{"formula": "Ca2CdO3", "sg": "Immm", "xc": "r2SCAN", "V/N [Å³ per atom]": 13.5}
{"formula": "SiSn", "sg": "Pmma", "xc": "r2SCAN", "V/N [Å³ per atom]": 27.0}
{"formula": "Ti2MoAl", "sg": "Fm-3m", "xc": "EAM (force field)", "V/N [Å³ per atom]": 17.5}
{"formula": "LiIrSe2", "sg": "R-3m", "case": "+1.5% biaxial strain in the (11-20) plane", "xc": "PBEsol", "V/N [Å³ per atom]": 18.6}
{"formula": "Ti3W3Al2C4", "sg": "P-3m1", "xc": "r2SCAN", "V/N [Å³ per atom]": 12.5}
{"formula": "PbN3Cl", "sg": "P21/m", "case": "under uniaxial strain of +2.4% in the [001] direction", "xc": "PBEsol", "V/N [Å³ per atom]": 16.8}
{"formula": "Y2ZnGe3", "sg": "P-6m2", "xc": "r2SCAN", "V/N [Å³ per atom]": 20.5}
{"formula": "Sc2S", "sg": "P4/nmm", "xc": "r²SCAN+D3(BJ)", "V/N [Å³ per atom]": 20.1}
{"formula": "WAl", "sg": "P4/mmm", "xc": "EAM (force field)", "remark": "doubtful: it relaxed to a cell whose proportions differ from the given one's by over 8%", "V/N [Å³ per atom]": 17.4}
{"formula": "KNa2TlBr2Cl2", "sg": "P2/m", "xc": "PBEsol", "V/N [Å³ per atom]": 28.5}
{"formula": "WPd3", "sg": "P63/mmc", "xc": "r2SCAN", "V/N [Å³ per atom]": 14.9}
{"formula": "tetragonal Mn3Ga", "xc": "MACE-MPA-0 (machine-learned potential)", "V/N [Å³ per atom]": 12.6}
{"formula": "AuCu", "sg": "I41/amd", "xc": "HSE06", "V/N [Å³ per atom]": 14.9, "observed": "AuCu (P4/mmm): volume 14.39 Å³/atom (diffraction)"}
{"formula": "Sn2PtSeS5", "sg": "Cm", "xc": "rVV10", "V/N [Å³ per atom]": 23.1}
{"formula": "AgAuCuZn", "sg": "Pmmm", "xc": "SevenNet-l3i5 (machine-learned potential)", "V/N [Å³ per atom]": 15.6}
{"formula": "BaSrMo2O8", "sg": "Pm", "case": "under biaxial strain of -1.6% in the (100) plane", "xc": "r²SCAN+SOC", "V/N [Å³ per atom]": 16.2}
{"formula": "HfNb2Rh6Zn3", "sg": "Immm", "xc": "PET-OMat-S (machine-learned potential)", "V/N [Å³ per atom]": 15.2}
{"formula": "ZrNiCuSi2", "sg": "I-4m2", "case": "under uniaxial strain of -1.2% in the [100] direction", "xc": "r2SCAN", "V/N [Å³ per atom]": 13.8}
{"formula": "PdPbF6", "sg": "R-3", "case": "under biaxial strain of +2% in the (0001) plane", "xc": "r2SCAN", "remark": "doubtful: two programs disagree under PBEsol", "V/N [Å³ per atom]": 15.8}
{"formula": "AlBN2", "sg": "Pmn21", "case": "under biaxial strain of -0.5% in the (001) plane", "xc": "r2SCAN", "V/N [Å³ per atom]": 8.0}
{"formula": "ordered Ga0.75Al0.25N", "sg": "R3m", "xc": "PET-OMat-S (machine-learned potential)", "V/N [Å³ per atom]": 11.5}
{"formula": "LaIrGe3", "sg": "I4mm", "xc": "r²SCAN+rVV10", "V/N [Å³ per atom]": 19.8}
{"formula": "LaPt2Mg2", "sg": "P4/mmm", "xc": "HSE06", "V/N [Å³ per atom]": 21.2}
{"formula": "Sc5Co4Pd", "sg": "P4/mmm", "xc": "PET-OMat-S (machine-learned potential)", "V/N [Å³ per atom]": 15.8}